Calculated properties

According to DFT (LDA), Sc$_{2}$O$_{3}$ (space group P6$_{3}$/mmc) (on the lattice of In2O3) (remark: without LO-TO splitting) has a maximum zone-center phonon frequency (no LO-TO splitting) of 594 cm^-1. Experiment gives unstrained Sc2O3 (Ia-3) a highest zone-centre phonon of 669 cm⁻¹ (powder, Raman). At the SG4 level, CsKSe (space group P4$_{2}$/mmc) (on the lattice of CsKS) (remark: without LO-TO splitting) shows a maximum zone-center phonon frequency (no LO-TO splitting) of 137 cm^-1. According to optB88-vdW, AgTlSnCl6 (space group P312) has a direction-averaged hole mass m$_{h}$ (harmonic mean) of 1.503 m₀, a G$_{H}$ of 4.20 GPa, an E$_{VRH}$ of 11.72 GPa, an elastic constant C$_{11}$ of 33.12 GPa, an elastic constant C$_{12}$ of 24.52 GPa and an elastic constant C$_{13}$ of 13.79 GPa. According to DD-r2SCANH, K$_{2}$MgZnAu$_{2}$Se$_{4}$ (space group C222) has a theoretical E$_{gap}$ of 3.2 eV. According to GFN1-xTB (tight binding), PdAg$_{8}$ (space group I4/mmm) has a volume per atom of 19 Å3/atom. According to DD-r2SCANH, CuAu-ordered Ga$_{0.5}$Al$_{0.5}$As (-2.25% biaxial strain in the (100) plane, other dimensions held) has a theoretical E$_{gap}$ of 1.9 eV. According to HSE06+D3(BJ), AgAuS2 (space group C2/m) (-1% uniaxial strain along [100]) has a volume per atom of 20 Å3/atom. According to DFT (r2SCAN), Y6N3S2O (space group C2/m) (on the lattice of Sc6N3S2O) has an average nearest-neighbor distance of 2.306 angstrom and an average Y-site bond length (6 nearest neighbors) of 2.377 angstrom. According to DFT (PBEsol), Cd$_{3}$ZnS$_{3}$Se (space group P3m1) has a volume per atom of 24 Å3/atom. According to PET-OMat-S (machine-learned potential), Mg$_{6}$SeTe$_{5}$ (space group R3) (+2% biaxial strain in the (10-10) plane) has a volume per atom of 34 Å3/atom. At the r2SCAN+rVV10+SOC level, SrYAgS$_{2}$Se (space group Cmcm) shows a theoretical lowest direct band-gap energy E$_{dir}$ of 1.986 eV. According to MACE-MPA-0 (machine-learned potential), RbNaPH (space group P3m1) has an E$_{form}$ of -0.4 eV atom⁻¹. According to DFT (r2SCAN), BaZnH2O2At2 (space group Cm) (remark: without LO-TO splitting) has a maximum zone-center phonon frequency (no LO-TO splitting) of 3743 cm^-1. At the sX-LDA level, BaSe$_{3}$ (space group P-42$_{1}$m) (+2.4% uniaxial strain along [100]) shows a theoretical lowest direct band-gap energy E$_{dir}$ of 1.503 eV. In the lab, unstrained BaSe3 (P-421m) shows a smallest direct gap of 1.7 eV (powder, optical absorption edge). According to HSE12s, Ni2AuGa (space group P4/mmm) (-2.4% biaxial strain in the (001) plane) has a density of states within about 0.2 eV of the Fermi energy of 0.200 states/eV per atom, a Fermi-surface average of v$_{F}$ of 4.195 10⁵ m/s, an elastic strain energy of 9.731 meV/atom and an average in-plane stress (tensile positive) of -5.553 GPa. According to DFT (PBEsol), Nb2IrCo3 (space group R-3m) (remark: without LO-TO splitting) has a maximum zone-center phonon frequency (no LO-TO splitting) of 355 cm^-1.